Calculated properties

Q: What does SevenNet-0 (machine-learned potential) give for the cesium potassium copper carbide CsKCu2C4 (space group P4/mmm, #123)?
A: The compression modulus is 28 GPa.

Task: estimate the r2SCAN result for LuGaO3 (space group C2/m).
Answer: shortest Ga nearest-neighbor distance 1.837 angstrom

Q: What does PBEsol give for the calcium lanthanum silver selenide Ca2LaAgSe4 (space group Cmmm, #65)?
A: The E_f is -1.60 eV per atom.

Q: What does WC give for SSe4Sn5 (space group C2/m, #12) (at 6 GPa)?
A: The volume per atom is 23.6 Å^3/atom.

Q: What does r2SCAN give for Hg4MgSe2Te3 (space group R3m, #160) (on the lattice of MgCd4Se2Te3)?
A: The average nearest-neighbor distance ⟨dNN⟩ is 2.733 angstrom and the mean Hg-site bond distance (CN = 4) is 2.759 angstrom.

Q: What does rVV10 give for C16H6F4N2O2 (space group P21/c) (at 6 GPa) (remark: doubtful: two programs disagree under rVV10)?
A: The average electron effective mass is 3.94 mₑ.

Task: estimate the HSE12 result for ScO2 (scandium dioxide) (space group C2/m, #12) (+2.4% biaxial strain in the (001) plane).
Answer: calculated Eg^dir 6.029 eV, direction-averaged hole mass mh (harmonic mean) 1.525 mₑ, E(ε) − E(0) 11.49 meV atom⁻¹ and average in-plane normal stress (+ tensile, − compressive) 7.047 GPa

Task: estimate the r2SCAN result for Cl2HgPb2S2 (space group C2/m, #12) (+3% biaxial strain in the (001) plane) (remark: doubtful: it relaxed to a cell whose proportions differ from the given one's by over 8%).
Answer: direction-averaged hole mass mh (harmonic mean) 1.918 mₑ, E(ε) − E(0) 9.607 meV atom⁻¹ and average in-plane normal stress (+ tensile, − compressive) 1.733 GPa

Q: What does r2SCAN+D3(BJ) give for C14H16Ag2N6O8 (space group P-1, #2) (at 4 GPa)?
A: The minimum optical phonon frequency ω_min at the Γ point (imaginary modes negative) is 50.49 cm^-1.

Experiment gives BaCrF6 (R-3m) a volume of 13.83 Å³/atom (diffraction).
Q: What does PBEsol give for BaCrF6 (space group R-3m) (spins alternating (10-11) planes)?
A: The volume per atom is 13.6 Å^3/atom.

Task: estimate the PBEsol result for the titanium tantalum thallium carbide Ti3TaTl2C2 (space group P3m1, #156).
Answer: stiffness matrix element C33 249.4 GPa, stiffness matrix element C44 89.16 GPa, Poisson's ratio from the Hill-averaged bulk and shear moduli 0.240, polycrystalline P-wave velocity 5.056 km s⁻¹, polycrystalline transverse sound velocity 2.957 km s⁻¹ and θD from elastic constants 395.5 K

Task: estimate the r2SCAN result for CrSbS2 (space group C2/m).
Answer: E_f -0.70 eV per atom

Task: estimate the PBEsol result for FeMnS3 (space group P21/m).
Answer: volume per atom 14.3 Å^3/atom

Q: What does PBEsol give for Ni6Ga2Cd intermetallic (space group C2/m, #12)?
A: The E_f is -0.12 eV per atom.

Q: What does LDA (VWN) give for the uranium palladium silicide UPd2Si2 (space group I4/mmm, #139)?
A: The net magnetic moment μ is 0.00 Bohr magnetons per atom.

Q: What does PBEsol give for WPt4 (space group I4/m) (-1.2% biaxial strain in the (110) plane)?
A: The electronic DOS in a window of about ±0.2 eV centered on the Fermi energy is 0.827 states/eV per atom, the E(ε) − E(0) is 6.023 meV atom⁻¹ and the average in-plane normal stress (+ tensile, − compressive) is -5.499 GPa.

Q: What does PBEsol give for CoPdO3 (space group R3c) (R3 order with 100% unlike pairs)?
A: The calculated E_gap is 0.00 eV.

Task: estimate the TASK result for C8H6F3NO (space group P-1, #2).
Answer: calculated Eg^dir 4.288 eV

Q: What does HSE06 give for the vanadium molybdenum titanium nitride V2MoTiN4 (space group P-6m2, #187) (on the lattice of V2MoCrN4)?
A: The compression modulus is 436 GPa.

Task: estimate the rVV10 result for HfNbTe4 (space group P-3m1).
Answer: E_f -0.53 eV per atom

Task: estimate the LDA result for the indium gallium aluminum antimonide InGa2Al3Sb6 (space group R3, #146).
Answer: volume per atom 28.8 Å^3/atom

Q: What does PBEsol give for the strontium zinc antimonide Sr2ZnSb2 (space group Cmc21, #36)?
A: The volume per atom is 31.2 Å^3/atom.

Q: What does SevenNet-0 (machine-learned potential) give for AsC2CdTi4 (space group P-6m2, #187)?
A: The volume per atom is 14.5 Å^3/atom.

Q: What does B3PW91 give for the lanthanum yttrium oxide La7YO12 (space group Pm, #6) (+1.6% biaxial strain in the (001) plane)?
A: The calculated E_gap is 4.25 eV.

Q: What does PBEsol give for Fe3GaTl2 intermetallic (space group P4/mmm, #123) (remark: doubtful)?
A: The electronic DOS in a window of about ±0.2 eV centered on the Fermi energy is 0.995 states/eV per atom, the spin polarization near the Fermi level is -67.75 %, the magnetocrystalline anisotropy K per atom (K > 0 for an easy axis) is -0.223 meV atom⁻¹ and the magnetocrystalline anisotropy constant K (K > 0 for an easy axis) is -2.318 MJ/m³.

Q: What does EAM (force field) give for W2MoCo2Ni7 intermetallic (space group C2/m, #12) (-3% biaxial strain in the (010) plane) (remark: doubtful: it relaxed to a cell whose proportions differ from the given one's by over 8%)?
A: The volume per atom is 11.5 Å^3/atom.

In the lab, Si (Fd-3m) shows a shear modulus of 66.2 GPa, a Young's modulus of 163 GPa, a C11 of 165.6 GPa (cubic, single crystal), a C12 of 65 GPa (cubic, single crystal), a C44 of 80 GPa (cubic, single crystal, 298 K, adiabatic) and a Poisson's ratio of 0.28 (diamond cubic, 300 K, (100) orientation).
Task: estimate the PET-OMat-S (machine-learned potential) result for diamond cubic Si (space group Fd-3m).
Answer: Hill-averaged shear modulus GH 59.82 GPa, aggregate Young's modulus Y (VRH) 145.8 GPa, stiffness matrix element C11 147.1 GPa, stiffness matrix element C12 55.93 GPa, stiffness matrix element C44 71.74 GPa and Poisson's ratio from the Hill-averaged bulk and shear moduli 0.219

Q: What does PBEsol give for Al4As5B (space group I-4m2, #119)?
A: The volume per atom is 20.9 Å^3/atom.

Q: What does r2SCAN+rVV10 give for GeSb4Se7 (space group P-3m1) (+1.5% uniaxial strain along [1-100])?
A: The volume per atom is 26.4 Å^3/atom.

Q: What does r2SCAN give for As4GaIn5P2 (space group P4mm, #99) (at 4.5 GPa)?
A: The electronic DOS in a window of about ±0.4 eV centered on the Fermi energy is 0.431 states/eV per atom.

Task: estimate the r2SCAN result for AgNi4Sn intermetallic (space group F-43m, #216).
Answer: compression modulus 163 GPa

Task: estimate the M08-HX result for C6H4INO2 (space group P-1) (at 1.5 GPa).
Answer: calculated E_gap 5.88 eV